First-principles data

Within optB88-vdW, scheelite LLF is found to have an E_form of -3.93 eV atom⁻¹.

pyrite-type manganese diselenide was studied in DFT (r2SCAN), where its crystal cohesive energy equals 3.40 eV atom⁻¹.

Within optB86b-vdW, Na2ZnGe2S6 (Cc) is found to have an atomic volume of 23.0 Å^3/atom. Experimentally, it has a volume of 22.68 Å³/atom (293 K, diffraction).

Within HSE06+D3, fluorite-type titanium dihydride is found to have a lattice parameter along the a axis of 4.306 Å. Measurements on it find a = 4.454 Å (CaF2 type).

Within revTPSS, spinel silver(I) tungstate is found to have an atomic volume of 14.5 Å^3/atom.

CaZnOS (calcium zinc oxysulfide) (P63mc) was studied in hybrid DFT (HSE06), where its E_form equals -1.98 eV atom⁻¹.

GdFe3(BO3)4 (gadolinium iron borate) (R32) was studied in B3LYP, where its lattice parameter along the a axis equals 9.608 Å and its c lattice constant equals 7.696 Å. Experimentally, it has a = 9.52, c = 7.544 Å (297 K, diffraction).

LiCa3OsO6 (R-3c) was studied in LAK, where its lattice parameter along the a axis equals 9.336 Å and its c lattice constant equals 10.829 Å. As measured, it has a = 9.274, c = 10.78 Å (290 K, diffraction).

YCd4O(BO3)3 (Cm) was studied in r2SCAN0, where its atomic volume equals 11.7 Å^3/atom. Experiment gives it a volume of 11.94 Å³/atom (293 K, diffraction).

Within LAK, YGa (Cmcm) is found to have a lattice parameter along the a axis of 4.372 Å, a b of 10.999 Å and a c lattice constant of 4.129 Å. Experimentally, it has a = 4.302, b = 10.86, c = 4.073 Å (on the paper's own axes).

Within HSE06+D3, bixbyite indium(III) oxide is found to have an ion-clamped dielectric constant of 3.98. When it is measured, the electronic permittivity is 3.95.

Within DFT (r2SCAN), rock salt zirconium monocarbide (Fm-3m) is found to have an E_form of -1.00 eV atom⁻¹. Experimentally, ZrC (Fm-3m) has a formation enthalpy of -207.1 kJ/mol (298 K).

tolbachite (CuCl2) (C2/m) was studied in PET-OMATPES (a learned potential that was trained on r2SCAN), at its own relaxed structure and not DFT's, where its E_form equals -0.74 eV atom⁻¹. Measurements on it find a formation enthalpy of -220.1 kJ/mol (298 K).

K2B4O7 (potassium tetraborate) (P-1) was studied in MS2, where its E_form equals -2.44 eV atom⁻¹. In experiments on K2B4O7 (phase not stated), the formation enthalpy is -796.9 kcal/mol, or -2.658 eV/atom (polycrystal, 298 K, solution calorimetry).

CeRu4P12 (Im-3) was studied in r2SCAN+D3, where its spin magnetic moment of Ce equals 0.67 μ_B.

Within SCAN, cubic BAs (F-43m) is found to have a frequency of the q = 0 transverse optical mode of 702 cm^-1. When BAs (F-43m) is measured, the zone-centre TO phonon is 695 cm⁻¹ (zinc blende, Raman scattering).